DFT results

Crystal; Space group; System; Functional; Volume [Å³/atom]; experiment
Pb2Sb2Sr; R-3m; -; GGA-PBEsol; 33.6; -
CoI3; C2/m; +0.8% uniaxial strain along [010]; rev-vdW-DF2; 30.6; -
YTaNi2Sn2; R3m; -; MACE-MPA-0 (machine-learned potential); 19.6; -
Hg3S2Se4Zn3; Cm; -; Stillinger-Weber (force field); 24.4; -
ordered GeSe0.5Te0.5; Cm; +1.5% biaxial strain in the (001) plane; GGA-PBEsol; 24.4; -
La2PdSb2; P63/mmc; at 1.5 GPa; r2SCAN meta-GGA; 28.8; -
O4ScY; Cm; +0.5% biaxial strain in the (001) plane; GGA-PBEsol; 11.6; -
C5H14ClN3; P21/c; at 4 GPa; vdW-DF3-opt2; 7.1; C5H14ClN3 (P21/c) at ambient pressure: volume = 8.96 Å³/atom (143 K, diffraction)